Calculated properties

According to RPA@r2SCAN, Ni2In-type SrF2 has a formation energy of -4.0 eV/atom. Experimentally, SrF2 (Fm-3m) has a formation enthalpy of -1217 kJ/mol (298 K, experimental value from the JANAF tables).
At the r2SCAN meta-GGA level, BaCaHg2Al2 in P-3m1 shows a formation energy of -0.5 eV/atom.
According to r2SCAN meta-GGA, Cu2GaGe3 in P-4m2, no. 115 has a formation energy of 0.1 eV/atom.
At the MACE-MPA-0 (machine-learned potential) level, Mo2CSi in Pmn2_1, no. 31 shows a formation energy of -0.1 eV/atom.
According to r2SCAN meta-GGA, Na4Mg2Zn2SbAs3 in Fmm2, no. 42 has a formation energy of -0.5 eV/atom.
At the DFT (PBEsol) level, ScInS2 in R-3m, no. 166 shows a formation energy of -1.4 eV/atom.
According to DFT-LDA, BaMgCu in P-6m2, no. 187 has a formation energy of 0.1 eV/atom.
According to r2SCAN meta-GGA, K3Sc3Te5Se in Cm, no. 8 has a formation energy of -1.6 eV/atom.
At the rev-vdW-DF2 level, Ge5SSe2Te2 in I4mm, no. 107 shows a formation energy of -0.2 eV/atom.
According to PET-MAD-S 1.6 (machine-learned potential), MgHgSi2Sb4 in I-4, no. 82 has a formation energy of 0.0 eV/atom.
According to r2SCAN+D3(BJ), Y2ScAu3O6 in C2/m (remark: doubtful: it includes the strain energy of another functional's geometry) has a formation energy of -2.5 eV/atom.
At the BLYP level, TaBiO5 in C2/c (remark: doubtful: it includes the strain energy of another functional's geometry) shows a formation energy of -1.7 eV/atom.
At the r2SCAN meta-GGA level, GaAl2InAs2PSb in Pm shows a formation energy of -0.4 eV/atom.
At the PET-OMAD-S (machine-learned potential) level, HfTi5In2 in Cmmm shows a formation energy of -0.1 eV/atom.
At the DFT-LDA level, Nb2PtPd in I4/mmm, no. 139 shows a formation energy of -0.5 eV/atom.
According to PET-OMat-S (machine-learned potential), HfRuGa5 in P4/mmm, no. 123 has a formation energy of -0.4 eV/atom.